First-principles data

gamma-BrCu by GFN1-xTB (tight binding) => orientationally averaged effective hole mass (harmonic average) 2.059 mₑ; vs measured: hole mass 1.4 m_e
orthorhombic Fe$_2$MnO$_5$ (Cmcm) by r²SCAN => total magnetic moment per atom 1.6 μ_B/atom
cubic O$_3$PbSn (Pm$\bar{3}$m), lattice parameters set to PbTiO$_3$ values by GGA-PBEsol => B$_0$ 272 GPa
tetragonal AgLaPb$_5$ (P4/mmm), +1.5% biaxial strain in (001), no Poisson relaxation by GGA-PBEsol => ⟨d$_{NN}$⟩ 3.152 Å, shortest La–neighbor distance in the first coordination shell 3.470 Å, largest La–ligand distance in the first coordination shell 4.017 Å
Cr2WMoN4 (P3m1), P3m1 order with 4% unlike pairs by r²SCAN+rVV10 => density of states N(E) averaged over approximately E$_F$ ± 0.4 eV 0.576 states/eV per atom
Au2SrSnO4 (P-3m1), +2.4% biaxial strain in the (10-10) plane by SevenNet-l3i5 (machine-learned potential) => V/N 18 Å3/atom
orthorhombic CN$_4$Si$_2$ (Aea2) by GGA-PBEsol => V/N 13 Å3/atom
B2 W$_{0.5}$Mo$_{0.5}$ by LDA => density of states N(E) averaged over approximately E$_F$ ± 0.2 eV 0.530 states/eV per atom, G$_H$ 143.6 GPa, VRH-averaged elastic modulus E 373.7 GPa, energy per atom referenced to the Cmme structure -15.50 meV per atom, ν (Hill average) 0.301, polycrystalline P-wave velocity 5.755 km s⁻¹
orthorhombic tridymite (O$_2$Si) (C222$_1$) by HSE06@PBE => theoretical direct gap E$_g$,dir 7.293 eV; vs measured: O2Si (P42/mnm): optical gap 8.75 eV (single crystal, 290 K, optical absorption threshold)
GeZrO3 (I4/m) by r²SCAN+rVV10 => electron effective mass m* 0.45 mₑ
NaLiNb2O6 (R3), +3% uniaxial strain along [0001], other dimensions held by SevenNet-0 (machine-learned potential) => total energy per atom referenced to zero strain 5.379 meV per atom, axial stress under uniaxial loading (tensile positive) 4.659 GPa
orthorhombic perovskite BaS$_3$Zr, +3% biaxial strain in (100), no Poisson relaxation by PET-OMAD-S (machine-learned potential) => total energy per atom referenced to zero strain 15.79 meV per atom, average in-plane stress (tensile positive) 3.339 GPa
I$_2$Mn, 2D sheet, +2% uniaxial strain along the shortest lattice vector by HSE => electron affinity 3.0 eV
spinel Mn$_2$O$_4$Zn, uniaxial strain ε = +2.4% along [001] by GGA-PBEsol (remark: not the ground state) => total magnetic moment per atom 1.1 μ_B/atom
tetragonal Ge$_2$NaZn$_2$ (I4/mmm), uniaxial strain ε = -1% along [001] by MACE-MPA-0 (machine-learned potential) => V/N 20 Å3/atom
tetragonal Co$_2$Fe$_2$Ni (I4mm) by MEAM (force field) (remark: without LO-TO splitting) => maximum zone-center phonon frequency (no LO-TO splitting) 276 cm^-1
monoclinic Ge$_2$IrPt$_3$Si$_2$ (Pm) by GGA-PBEsol => density of states N(E) averaged over approximately E$_F$ ± 0.2 eV 0.249 states/eV per atom
tetragonal Ba$_4$BiSb (I4mm), (001) biaxial strain, ε = -2% by GGA-PBEsol => total energy per atom referenced to zero strain 4.980 meV per atom, average in-plane stress (tensile positive) -0.916 GPa
cubic AlFeMnNi (F$\bar{4}$3m) by revPBE => highest spin magnetic moment among all atomic sites 2.682 μB
tetragonal AlCeSn (I4$_1$md), (001) biaxial strain, ε = -0.8% by PET-OMat-S (machine-learned potential) => total energy per atom referenced to zero strain 0.822 meV per atom, average in-plane stress (tensile positive) -0.531 GPa
monoclinic ordered Ta$_{1.6}$Nb$_{0.4}$B (C2/m) by GGA-PBEsol => E$_{form}$ -0.4 eV/atom
monoclinic C$_5$HfNb$_2$Ta$_2$ (Cm), (001) biaxial strain, ε = +1.6% by r²SCAN => density of states N(E) averaged over approximately E$_F$ ± 0.2 eV 0.310 states/eV per atom
GaAlAsBi (R3m), +1% biaxial strain in the (11-20) plane, other dimensions held by GGA-PBE => density of states N(E) averaged over approximately E$_F$ ± 0.2 eV 0.102 states/eV per atom, total energy per atom referenced to zero strain 1.792 meV per atom, average in-plane stress (tensile positive) 1.046 GPa
trigonal Bi$_4$GeTe$_7$ (P$\bar{3}$m1) by rVV10 => cell parameter a 4.459 Å, c-axis length 24.24 Å, mass per unit volume 7.170 g/cm³, ⟨d$_{NN}$⟩ 3.122 Å, shortest Te–neighbor distance in the first coordination shell 3.076 Å, largest Te–ligand distance in the first coordination shell 3.325 Å; vs measured: a = 4.352, c = 23.925 Å (hexagonal), density 7.61 g/cm³ (hexagonal)
CaCu5-type Co$_5$La, uniaxial strain ε = -0.5% along [1$\bar{1}$00] by GGA-PBEsol => density of states N(E) averaged over approximately E$_F$ ± 0.2 eV 1.566 states/eV per atom, spin polarisation of the electronic states near the Fermi level -79.30 %, highest spin magnetic moment among all atomic sites 1.484 μB, total energy per atom referenced to zero strain 0.093 meV per atom, axial stress under uniaxial loading (tensile positive) -0.475 GPa; vs measured: unstrained Co5La (P6/mmm): ordered moment 1.76 μB (for Co, 293 K, time-of-flight neutron powder diffraction)
rutile F$_2$Mg, uniaxial ε_[110] = +1.6%, ε$_⊥$ = 0 by PBEsol+D3 => electron effective mass m* 0.52 mₑ
triclinic AsCrNaO$_4$ (P$\bar{1}$) by PBE+U => highest spin magnetic moment among all atomic sites 3.720 μB
orthorhombic ordered W$_{0.75}$Mo$_{0.25}$Si$_2$ (Cmmm), +1% biaxial strain in (100), no Poisson relaxation by GGA-PBE => theoretical band-gap energy 0.0 eV
alpha-CsPbI3 (Pm-3m), at 1 GPa by LDA => lowest optical phonon frequency at Γ (imaginary shown as negative) -30.35 cm^-1
orthorhombic AgCuHgI$_4$ (P222), (100) biaxial strain, ε = +2.4% by GFN1-xTB (tight binding) => total energy per atom referenced to zero strain 2.977 meV per atom, average in-plane stress (tensile positive) 0.546 GPa
trigonal CdH$_2$O$_2$ (P$\bar{3}$m1), uniaxial strain ε = -0.5% along [0001] by PBE+D3(BJ) => average transverse strain 0.072 %
orthorhombic ordered CsPbI$_{1.5}$Br$_{1.5}$ (Pmm2) by GGA-PBEsol => E$_{form}$ -1.3 eV/atom